First-principles data

At the vdW-DF-cx level, W$_{4}$S$_{5}$Te$_{3}$ in Pm shows a volume of 20.6 Å³ per atom.
At the DFT (PBEsol) level, Ni$_{2}$Cu$_{3}$Al in Pm ((001) plane strained biaxially by +2.4%) shows a density of states within about 0.4 eV of the Fermi level of 0.784 states/eV per atom, a spin polarisation near the Fermi level of -24.16 % and a largest spin moment on one atom of 0.359 μB.
At the DFT (PBEsol) level, Ba$_{2}$ScTaO$_{6}$ in Pmm2 shows an energy of formation of -3.27 eV per atom.
In the lab, unstrained C (phase not stated) shows a band gap of 5.5 eV (indirect). At the hybrid DFT (HSE06) level, C in R-3m (uniaxial strain ε = +1% along [1-100]) shows a computed band gap of 0.00 eV.
Experimentally, SiO2 (P3221) has a volume of 12.55 Å³/atom (diffraction). According to non-SCC DFTB (tight binding), SiO$_{2}$ in Pna2$_{1}$ has a volume of 13.9 Å³ per atom.
In the lab, unstrained Si3N4 (P31c) shows a volume of 10.49 Å³/atom (diffraction). At the DFT-LDA level, α-Si$_{3}$N$_{4}$ ((0001) plane strained biaxially by +1%) shows a volume of 10.5 Å³ per atom.
At the DFT (r2SCAN) level, Ba$_{3}$Sc$_{2}$O$_{6}$ in I4/mmm shows a volume of 16.8 Å³ per atom.
According to rev-vdW-DF2, AlBN$_{2}$ in Pmmn (pressurized to 1.5 GPa) has a longest distance from N to its first shell of neighbours of 1.542 Å and a change in volume of -2.917 %.
In experiments on Cs2SnCl6 (Fm-3m) at ambient pressure, the volume is 30.77 Å³/atom (diffraction). At the SCAN level, vacancy-ordered double perovskite Cs$_{2}$SnCl$_{6}$ in Fm-3m (pressurized to 0.5 GPa) shows a volume of 30.1 Å³ per atom.
In the lab, RuSi (phase not stated) shows a formation enthalpy of -67 kJ/mol (298 K). According to DFT (PBE), FeSi-type RuSi in P2$_{1}$3 has an energy of formation of -0.63 eV per atom.
According to PBE+D3, K4PbCTe in R3m, rhombohedral (remark: doubtful) has a hole mass (harmonic mean over directions) of 2.246 m_e.
At the DFT (PBEsol) level, Ca$_{2}$H$_{3}$NO$_{6}$ in P-62m (remark: without LO-TO splitting) shows a top optical phonon of 3706 cm⁻¹.